| crystal | symmetry | case | experiment | theory | remark | result |
|---|---|---|---|---|---|---|
| NbGe2 | Fddd | - | - | DFT (PBEsol) | - | electronic density of states at the Fermi level N(E$_F$) 0.437 states/eV per atom |
| Sn$_2$In$_3$Pt$_3$ | Pmm2, orthorhombic | - | - | DFT (PBEsol) | - | density of states N(E) averaged over approximately E$_F$ ± 0.2 eV 0.349 states/eV per atom |
| SnCu$_3$Ni$_3$Li | Amm2, orthorhombic | -0.8% biaxial strain in the (100) plane | - | SevenNet-0 (machine-learned potential) | - | strain energy E$_s$ 1.044 meV per atom; direction-averaged in-plane stress σ$_{ip}$ (positive for tension) -1.723 GPa |
| Al$_2$Ga$_2$GeO$_8$ | Cm, monoclinic | +1.6% biaxial strain in the (001) plane | - | DFT (PBE) | - | longest Al–neighbour distance in the first coordination sphere 2.029 Å; out-of-plane strain ε$_⊥$ for the (001) orientation -0.982 % |
| MgTiO3 | P4mm | - | - | DFT (PBEsol) | doubtful | electron band mass 0.95 m0 |
| Cs4Mn3HgF12 | R-3m | - | - | PBE+U | - | enthalpy of formation -2.82 eV atom⁻¹ |
| FeCoO2 | P4/mmm | -1.5% biaxial strain in the (001) plane | - | PET-OMat-S (machine-learned potential) | not the ground state | volume 10.2 Å3/atom |
| NbTi | Pm-3m | - | - | DFT (PBEsol) | - | density of states N(E) averaged over approximately E$_F$ ± 0.2 eV 1.909 states/eV per atom; mean Fermi velocity ⟨v$_F$⟩ 3.987 10⁵ m/s |
| HInO$_2$ | Pmn2$_1$, orthorhombic | - | optical gap 3.7 eV (at an unstated temperature, by diffuse reflectance, on a powder) | HSE06@PBE | - | theoretical minimum direct band gap 3.578 eV |
| 6H-SiC | - | +1% uniaxial strain along [11-20] | - | PET-MAD-S 1.6 (machine-learned potential) | - | strain energy E$_s$ 1.359 meV per atom; uniaxial stress (+ tensile, − compressive) 4.181 GPa |
| Cd3Mg4O7 | Imm2 | -1% uniaxial strain along [010] | - | DFT-LDA | - | electron band mass 0.23 m0 |
| Cd$_2$SeTe | R3m, rhombohedral | - | - | revPBE+D3(BJ) | - | lowest zone-center optical phonon frequency (negative if imaginary) 25.31 cm-1 |